WC gives tetragonal B$_2$NP in P-4m2, No. 115 (+2% (001) biaxial strain, out-of-plane dimension fixed) a computed smallest direct gap of 0.400 eV.

hybrid DFT (HSE06) predicts that rhombohedral Cd$_4$Zn$_3$S$_6$Se in R3m, No. 160 (under 3 GPa) has a computed smallest direct gap of 1.818 eV.

DFT (r2SCAN) gives MgGa2PbN4 in Pmm2 (keeping the MgGa2SnN4 lattice) a computed smallest direct gap of 0.448 eV.

AM05 predicts that rhombohedral Ag$_2$ZrCl$_6$ in R-3, No. 148 has a computed smallest direct gap of 2.558 eV.

DFT-PBEsol predicts that tetragonal Ba$_2$BeN$_2$ in I4/mmm, No. 139 has a computed smallest direct gap of 0.756 eV.

HSE12 predicts that orthorhombic ordered In$_{0.25}$Al$_{0.75}$N in Amm2, No. 38 (+3% (001) biaxial strain) has a computed smallest direct gap of 3.526 eV.

GW (G0W0@PBEsol) gives α-strontium metasilicate in C2/c, No. 15 (+3.6% (001) biaxial strain, out-of-plane dimension fixed) a computed smallest direct gap of 6.838 eV.

Experiment gives KTaO3 (Pm-3m) a smallest direct gap of 4.35 eV (single crystal, spectroscopic ellipsometry). DFT-PBEsol gives cubic potassium tantalum oxide a computed smallest direct gap of 2.763 eV.

HSE06+D3 gives orthorhombic SbNS$_2$Cl$_6$ in Immm, No. 71 (under 1 GPa) a computed smallest direct gap of 2.822 eV.

Experiment gives unstrained MgSe (zinc blende, F-43m) a band gap of 4.05 eV (300 K). RS-DDH predicts that zincblende magnesium selenide (-1.5% (001) biaxial strain) has a computed smallest direct gap of 4.197 eV.

In experiments on MgSiAs2 (I-42d), the band gap is 1.83 eV. hybrid DFT (HSE06) predicts that monoclinic magnesium silicon arsenide (MgSiAs$_2$) in Cm, No. 8 has a computed smallest direct gap of 0.763 eV and a hole mass (harmonic mean over directions) of 0.553 m_e.

DD-PBE0 gives hexagonal RbScTe$_2$ in P6$_3$/mmc, No. 194 a computed smallest direct gap of 2.132 eV.

GW (G0W0@HSE06) predicts that monoclinic K$_2$CaZrS$_4$ in P2/m, No. 10 has a computed smallest direct gap of 2.887 eV.

r2SCAN+SOC predicts that monoclinic ordered Cs$_{0.5}$K$_{0.5}$CdAs$_{0.25}$P$_{0.75}$ in Cm, No. 8 (under 0.5 GPa) has a computed smallest direct gap of 0.515 eV.

evGW0@r2SCAN predicts that Cs2SnHgBr6 in R-3 (+2.4% biaxial strain in the (0001) plane) has a computed smallest direct gap of 2.242 eV.

DFT-PBEsol gives trigonal Ba$_3$SrNb$_2$O$_9$ in P-3m1, No. 164 (-4.5% (10-10) biaxial strain) a computed smallest direct gap of 2.868 eV.

DSH gives monoclinic Hg$_3$SbI$_3$ in Pm, No. 6 a computed smallest direct gap of 1.219 eV.

hybrid DFT (HSE06) gives Cs3RbAu2AsP in Pm a computed smallest direct gap of 1.495 eV.

hybrid DFT (HSE06) gives cubic Ba$_2$GaNbO$_6$ in Fm-3m, No. 225 (+3% (111) biaxial strain, out-of-plane dimension fixed) a computed smallest direct gap of 4.558 eV.

GW (G0W0@r2SCAN) gives monoclinic ZrSe$_2$I$_2$ in C2/m, No. 12 (+1% (001) biaxial strain) a computed smallest direct gap of 2.356 eV.

DD-r2SCANH gives orthorhombic TiSi$_3$C$_4$ in Amm2, No. 38 a computed smallest direct gap of 2.555 eV.

hybrid DFT (HSE06) predicts that MgCN2 in R-3m has a computed smallest direct gap of 5.873 eV.

hybrid DFT (HSE06) predicts that CsSnF2Br in Cm has a computed smallest direct gap of 3.803 eV.

HISS gives monoclinic TlSbF$_4$ in C2, No. 5 (-1% (001) biaxial strain) a computed smallest direct gap of 5.893 eV.